Calculations on a two-dimensional (2D) nanosheet of In3AlGa2Se3Te3 with AM05 (remark: doubtful) yield an electron affinity of 4.3 eV.

With r2SCAN meta-GGA, we obtain for a (010)-oriented surface of PZT 50/50 (Pb2ZrTiO6) (Amm2, orthorhombic) (12.0-Å-thick slab) an electron affinity of 2.8 eV.

With PBE+D4, we obtain for NaCl-type strontium oxide (001) (12.8-Å-thick slab) an electron affinity of 0.9 eV. Experimentally, SrO (Fm-3m) has an electron affinity of 1 eV.

Calculations on ferroelectric lithium tantalate (11-20) (7.8-Å-thick slab) with GGA-PBE yield an electron affinity of 3.9 eV.

With PBE+D3(BJ), we obtain for a two-dimensional (2D) nanosheet of BiGaCS (R3m, rhombohedral) (2 ML) (remark: doubtful) an electron affinity of 5.9 eV.

With WC, we obtain for CSi7 (11-20) (P3m1, trigonal) (7.3-Å-thick slab) an electron affinity of 4.4 eV.

Calculations on a two-dimensional (2D) nanosheet of monoclinic indium monoselenide (2 ML) with rev-vdW-DF2 yield an electron affinity of 4.2 eV. Measurements on InSe (layered, R3m) find an electron affinity of 4.45 eV (few layers).

Calculations on a film with its surfaces parallel to the (100) planes of zirconium titanate (ZrTiO4) (~8 Å thick, outermost O replaced by Se) with GGA-PBEsol yield an electron affinity of 4.5 eV.

With HSE06@PBE, we obtain for diamond cubic silicon (111) (18.8 Å layer with hydrogen surface passivation) an electron affinity of 3.6 eV.

Calculations on thortveitite-type indium disilicate (110) (10.4-Å-thick slab) with PW91 yield an electron affinity of 5.0 eV.

Calculations on a (110) film of Si2N2O (about 14 Å thick, with P for the outermost N) with DFT-LDA yield an electron affinity of 4.1 eV.

With GGA-PBEsol, we obtain for a two-dimensional (2D) nanosheet of platinum disulfide (PtS2) an electron affinity of 4.5 eV.

Calculations on the (11-20) surface of GaAl2PAs2 (P3m1) (7.9 Å film) with GGA-PBEsol yield an electron affinity of 4.3 eV.

Calculations on a two-dimensional (2D) nanosheet of Mo2S3Se (C2/m, monoclinic) (2 ML) with r²SCAN+D3(BJ) yield an electron affinity of 4.5 eV.

With GGA-PBE, we obtain for α-vanadium pentoxide (010) (Pmmn, orthorhombic) (11.6-Å-thick slab) an electron affinity of 5.4 eV. In the lab, V2O5 (Pmmn) shows an electron affinity of 6.46 eV.

With PBE0@PBE, we obtain for Ca2OsH6 (111) (Fm-3m, cubic) (12.4-Å-thick slab) an electron affinity of 0.6 eV.

With HSEsol, we obtain for Ga5P2As3 (11-20) (R3m, rhombohedral) (7.9-Å-thick slab) an electron affinity of 3.9 eV.

With WC, we obtain for the (100) surface of Hg5S4Se (I-4m2) (6.3 Å film) an electron affinity of 4.4 eV.

Calculations on rutile magnesium fluoride (001) (P4_2/mnm, tetragonal) (7.7-Å-thick slab) with DFT-LDA yield an electron affinity of 2.1 eV.

With DFT-LDA, we obtain for a two-dimensional (2D) nanosheet of CdI2-type germanium diiodide (P-3m1, trigonal) (4 ML) an electron affinity of 3.9 eV.

With GGA-PBEsol, we obtain for the (001) surface of HfGeO4 (P2/c) (7.4 Å film) an electron affinity of 3.2 eV.

Calculations on the (11-20) surface of AlBNSb (P3m1) (3.4 Å film) with r2SCAN meta-GGA yield an electron affinity of 3.0 eV.

With PBEsol+D3(BJ), we obtain for a two-dimensional (2D) nanosheet of lead iodide (PbI2) (P6_3mc, hexagonal) (3 ML) an electron affinity of 4.0 eV.

With revTPSS, we obtain for a film with its surfaces parallel to the (110) planes of mercury telluride (HgTe) (~12 Å thick, outermost Te replaced by Se) an electron affinity of 4.8 eV.

With DFT-LDA, we obtain for Ge2N2O (110) (Cmc2_1, orthorhombic) (19.7-Å-thick slab) an electron affinity of 4.6 eV.

Calculations on SnGeO4 (010) (Cmmm, orthorhombic) (9.8-Å-thick slab) with HSE06@PBE yield an electron affinity of 6.1 eV.

With DFT-LDA, we obtain for a two-dimensional (2D) nanosheet of titanium trisulfide (TiS3) (P2_1/m, monoclinic) (1 layer thick) an electron affinity of 5.4 eV.

With PBE+D3(BJ), we obtain for a two-dimensional (2D) nanosheet of BiSbTe3 (R3m, rhombohedral) (2 ML) (remark: doubtful) an electron affinity of 4.4 eV.

With GGA-PBE, we obtain for Sc2GaN3 (010) (Immm, orthorhombic) (4.5-Å-thick slab) an electron affinity of 2.6 eV.

With HSE06 hybrid DFT, we obtain for the (11-20) surface of PbSnSTe (R3m) (8.6 Å film) an electron affinity of 3.5 eV.

With PBE+D3(BJ), we obtain for a two-dimensional (2D) nanosheet of HfZrN2Cl2 (C2/m, monoclinic) (1 layer thick) an electron affinity of 4.5 eV.

Calculations on HfSnO4 (100) (C2/m, monoclinic) (15.8-Å-thick slab) with r2SCAN meta-GGA yield an electron affinity of 3.7 eV.